Compound; Space group; System; Theory; Remark; Result; expt.
Rb2SnZn2Te4; C2/m; -; PBEsol; -; "direction-averaged hole mass mh (harmonic mean) 0.554 m_0; Voigt–Reuss–Hill shear modulus 13.32 GPa; polycrystalline Young's modulus (Hill) 33.53 GPa; νH 0.258; polycrystalline longitudinal elastic wave velocity vl 2.806 km/s"; -
Cd6S2SeTe3; P3m1; -; HSE06; -; theoretical min. direct gap 0.863 eV; -
CaPdSb2O6; R3; cell parameters taken from CaPdBi2O6; HISS; -; theoretical min. direct gap 2.633 eV; -
MgHfIr2; Immm; -; optPBE-vdW; -; atomic volume 16 A^3/atom; -
VNbWP3; R3; -; PBEsol; -; atomic volume 14 A^3/atom; -
B3NP2; Imm2; +2.4% uniaxial strain along [001]; GW (G0W0@HSE06); -; theoretical band gap 1.9 eV; -
Nb2VCuAu; I4mm; -; r²SCAN; -; atomic volume 16 A^3/atom; -
RbScMgBr6; P312; -; PBEsol; -; compression modulus 14 GPa; -
NbMnRuIr; F-43m; +1% (111) biaxial strain, out-of-plane dimension fixed; r²SCAN; without LO-TO splitting; highest-frequency Γ mode without LO–TO splitting 231 1/cm; -
MgAl2SnO6; P-3m1; -; r2SCAN+D3(BJ); -; "lowest zone-centre optic mode frequency (negative when imaginary) 59.25 1/cm; directionally averaged lattice thermal conductivity κL at 300 K 28.72 W/m·K; in-plane (⊥ c) lattice thermal conductivity at 300 K 41.65 W/m·K; orientation-averaged phonon thermal conductivity at 300 K for isotopically pure material 29.69 W/m·K"; -
Sc3Pd2Ag; P4/mmm; -; r2SCAN+rVV10; -; atomic volume 18 A^3/atom; -
Ag2HgSiSe3Te; Cm; under biaxial strain of +0.75% in the (001) plane; PBEsol; -; atomic volume 26 A^3/atom; -
NaSbSe2; R3m; -; r²SCAN; -; theoretical min. direct gap 1.169 eV; NaSbSe2 (Fm-3m): band gap 1.3 eV (298 K, approximate)
orthorhombic CdP2; -; -1% [010] uniaxial strain; HSE06; -; theoretical min. direct gap 2.478 eV; unstrained CdP2 (P43212): band gap 2.02 eV (single crystal, 293 K)
Ga3P2As; Imm2; cell parameters taken from Al3P2As; HSE06; -; theoretical band gap 2.2 eV; -
Sr2V2O7; C2/m; -; vdW-DF-C09; -; formation energy per atom -3.1 eV atom⁻¹; -
Ga4Al2BP7; R3m; -; PBEsol; -; conduction-band effective mass 0.25 m_0; -
ordered GeS0.5Te0.5; R3m; P = 2 GPa; r2SCAN+rVV10; -; "a-axis lattice constant 3.949 Å; lattice parameter c 20.05 Å; crystal density 5.612 g/cm³; ⟨dNN⟩ 2.666 Å"; -
Hf2WAl3; R-3m; -; r2SCAN+SOC; -; formation energy per atom -0.4 eV atom⁻¹; -
Nb2Ir3; Immm; -; r²SCAN; -; "crystal density 16.23 g/cm³; ⟨dNN⟩ 2.750 Å; a-axis lattice constant 2.831 Å; unit cell dimension b 3.833 Å; lattice parameter c 14.38 Å; average distance from the Ir site to its 12 nearest neighbors 2.803 Å"; -
BaHfSb2O8; C2/m; -; r2SCAN+D3(BJ); -; "mean high-frequency relative permittivity 3.324; directionally averaged long-wavelength refractive index 1.823"; -
Cu4In; I4/m; -; PBEsol; -; atomic volume 13 A^3/atom; -
Sc3ZnGa2; P4/mmm; -; r²SCAN; without LO-TO splitting; highest-frequency Γ mode without LO–TO splitting 233 1/cm; -
Nb4CN; I-4m2; -; r2SCAN+SOC; -; formation energy per atom -0.7 eV atom⁻¹; -
ZrTiZn2Cu2In2; P-4m2; -; r2SCAN+SOC; -; average DOS within approximately ±0.2 eV of the Fermi level 0.460 states/eV per atom; -
LiSe8; C2; -; HSE06; -; average DOS within approximately ±0.2 eV of the Fermi level 0.206 states/eV per atom; -
Zr2InMg; P4/mmm; -; HSE06; -; atomic volume 22 A^3/atom; -
TaS2; R-3m; under biaxial strain of -2.4% in the (0001) plane; LDA; -; atomic volume 18 A^3/atom; unstrained TaS2 (Fmm2): volume 35.06 Å³/atom (diffraction)
Ba4Ag2AsP; P2/m; -; r²SCAN; -; average distance from the Ag site to its 6 nearest neighbors 3.597 Å; -
MgTiF6; C2/m; -; AK13; -; "mean high-frequency relative permittivity 2.090; directionally averaged long-wavelength refractive index 1.446"; -
CaMgGe; Pnma; -; PBEsol; without LO-TO splitting; highest-frequency Γ mode without LO–TO splitting 268 1/cm; -
ordered InP0.5As0.5; Pmn2_1; -; WC; -; theoretical band gap 0.0 eV; -